DFT results

InGa₃As₄ in Cc by PBEsol (remark: doubtful: the gap is so narrow that the bands may be crossed or inverted) -> calculated VBM–CBM gap 0.11 eV [expt.: In0.25Ga0.75As (alloy, F-43m): band gap = 1.18 eV (film, strained on GaAs, optical measurement)]
ScCu₃In₂O₆ in C2/m, +1.6% biaxial strain in (001), no Poisson relaxation by PBEsol -> me* 0.63 mₑ
AgInTe₂ in P4̄m2 by r2SCAN -> E_f -0.37 eV atom⁻¹ [expt.: AgInTe2 (I-42d): formation enthalpy = -123 kJ/mol, or -0.3187 eV/atom]
NaCu₃O₂ in R3̄m by PBEsol -> bulk modulus B 75 GPa
Ba2SrSi6N2O12 in P3 by PBEsol -> me* 0.47 mₑ
La₂Y₂Lu₂O₉ in P3m1 by LDA (remark: doubtful) -> me* 1.81 mₑ
AlB₂ in P6/mmm by r2SCAN -> E_f -0.05 eV atom⁻¹ [expt.: formation enthalpy = -67 kJ/mol (hexagonal)]
WMoO₆, two-dimensional (2D) nanosheet, +2.4% uniaxial strain along the shortest lattice vector by HSE06@PBE -> calculated VBM–CBM gap 2.61 eV
Nb₅N₆ in P6₃/mcm, +2% equibiaxial strain in (112̄0) by r2SCAN -> unit-cell edge length a 5.271 angstrom, unit cell dimension c 10.61 angstrom, crystal density 7.254 g/cm^3, ⟨dNN⟩ 2.152 angstrom, d_min(Nb–first shell) 2.135 angstrom, distance from Nb to its farthest first-shell neighbor 2.227 angstrom [expt.: unstrained Nb5N6 (P63/mcm): a = 5.193, c = 10.38 Å (diffraction)]
KCd₁₃ in Fm3̄c by PW91 -> electronic DOS in a window of about ±0.4 eV centered on the Fermi energy 0.244 states/eV per atom
Li₃As in P6/mmm by LDA (remark: doubtful) -> static dielectric constant κ 8.4
Ba₃Al₂Si₂ in Immm, +3% equibiaxial strain in (100) by r2SCAN -> unit-cell edge length a 4.271 angstrom, b lattice parameter 5.295 angstrom, unit cell dimension c 20.55 angstrom, crystal density 3.731 g/cm^3, ⟨dNN⟩ 2.991 angstrom, d_min(Ba–first shell) 3.553 angstrom [expt.: Ba3Al2Si2 (Immm): a = 4.204, b = 5.081, c = 19.57 Å (diffraction, on the paper's own axes)]
AlB₃P₄ in P4̄3m, +3% [111] uniaxial strain by PBE -> directional harmonic mean hole mass ⟨1/mh*⟩⁻¹ 0.305 mₑ
In₂Ga₃P₅ in R3m by LDA -> directional harmonic mean hole mass ⟨1/mh*⟩⁻¹ 0.183 mₑ
Ru₄HfTiSi₄ in P4/mmm by BLYP -> mean atomic volume 16.2 Å3/atom
Cd₆Se₅Te in P3m1 by PBE -> arithmetic mean of the Voigt and Reuss shear moduli 13.84 GPa, modulus of elasticity (Hill average) 37.45 GPa, single-crystal elastic constant C11 61.82 GPa, single-crystal elastic constant C12 35.76 GPa, single-crystal elastic constant C13 29.17 GPa, single-crystal elastic constant C33 70.21 GPa
HfTi₃AlN₃ in P6̄m2 by PET-OMat-S (machine-learned potential) -> single-crystal elastic constant C44 138.1 GPa, Poisson's ratio (Voigt–Reuss–Hill average) 0.218, aggregate compressional wave velocity VP 7.276 km/s, transverse wave speed cT in a polycrystalline solid 4.368 km/s, Debye temperature from elastic constants 626.9 K
KScSn₂O₆ in Pmm2, +1.5% biaxial strain in (010), no Poisson relaxation by PBE -> mean in-plane normal stress in the tension-positive convention 3.148 GPa
LiBaCl₃ in Pm3̄m by PBE+D4 -> mean atomic volume 22.9 Å3/atom
FeCo₂PtNi₄ in P4̄m2 by EAM (force field) -> arithmetic mean of the Voigt and Reuss shear moduli 64.15 GPa, modulus of elasticity (Hill average) 172.2 GPa, single-crystal elastic constant C11 229.8 GPa, single-crystal elastic constant C12 154.8 GPa, single-crystal elastic constant C13 163.7 GPa, single-crystal elastic constant C33 209.4 GPa
HfGeO4 in Cmmm, +0.75% uniaxial strain along [010] by HSE06@PBE -> calculated smallest direct gap 3.224 eV
NaCl-type SnP by PBEsol -> crystal density 5.944 g/cm^3, ⟨dNN⟩ 2.755 angstrom, unit-cell edge length a 5.510 angstrom, smallest separation between any tin atom and another atom 2.755 angstrom [expt.: density = 5.86 g/cm³ (NaCl type, high-pressure phase quenched to ambient, powder X-ray diffraction), a = 5.536 Å (NaCl type)]
MoSSe, two-dimensional (2D) nanosheet by rSCAN -> calculated smallest direct gap 1.635 eV
Bi2STe2, sheet by GLLB-SC -> calculated VBM–CBM gap 2.02 eV
Ba₂SnTiO₆ in Amm2 by LDA -> mean atomic volume 13.2 Å3/atom
WMoGe₂Si₂ in P4mm, +1% [110] uniaxial strain by r2SCAN+SOC -> electronic DOS in a window of about ±0.2 eV centered on the Fermi energy 0.105 states/eV per atom
Hf₂TiSiO₈ in I4̄m2, +3.6% shear, axes [110] and [001] by GW (G0W0@PBEsol) -> calculated VBM–CBM gap 6.18 eV
PbCd2S3 in Cmmm by SevenNet-l3i5 (machine-learned potential) -> E_f -0.33 eV atom⁻¹
NiPtAgAl in P4mm by PBE -> lowest zone-center optical phonon frequency (negative if imaginary) 99.13 cm⁻¹
Ti₃Ga in I4/mmm by PET-OMat-S (machine-learned potential) -> Debye temperature from elastic constants 412.9 K [expt.: Ti3Ga (P63/mmc): Debye temperature = 430 K (polycrystal, calorimetric, specific heat)]
CrTaO4 in Cmmm, -1% biaxial strain in the (001) plane by MACE-MPA-0 (machine-learned potential) -> mean atomic volume 11.1 Å3/atom
MgZn₂O₃ in P6₃mc by PBEsol -> mean atomic volume 11.9 Å3/atom